{"formula": "Li3HF2", "sg": "P3m1, trigonal", "xc": "DFT (r2SCAN)", "atomic volume [Å^3/atom]": 9.9}
{"formula": "RbCuCl3", "sg": "Pbcn", "xc": "r2SCAN+U+rVV10", "atomic volume [Å^3/atom]": 24.7, "expt.": "volume 25.63 Å³/atom (diffraction)"}
{"formula": "MgIr4", "sg": "I4/m", "xc": "DFT (r2SCAN)", "atomic volume [Å^3/atom]": 14.4}
{"formula": "UNSe", "sg": "P4/nmm, tetragonal", "xc": "DFT (r2SCAN)", "atomic volume [Å^3/atom]": 17.4}
{"formula": "K3AgCu2Cl8", "sg": "C2/m, monoclinic", "xc": "r2SCAN+U+rVV10", "atomic volume [Å^3/atom]": 26.3}
{"formula": "BaSr2In2Sb4", "sg": "C2/m, monoclinic", "xc": "r2SCAN+rVV10", "atomic volume [Å^3/atom]": 34.2}
{"formula": "Ti2PtP2", "sg": "P6_3/mmc, hexagonal", "xc": "DFT (r2SCAN)", "atomic volume [Å^3/atom]": 15.8}
{"formula": "Rb8ThMo6O24", "sg": "C2/c", "xc": "DFT (r2SCAN)", "atomic volume [Å^3/atom]": 18.2, "expt.": "volume 18.09 Å³/atom (293 K, diffraction)"}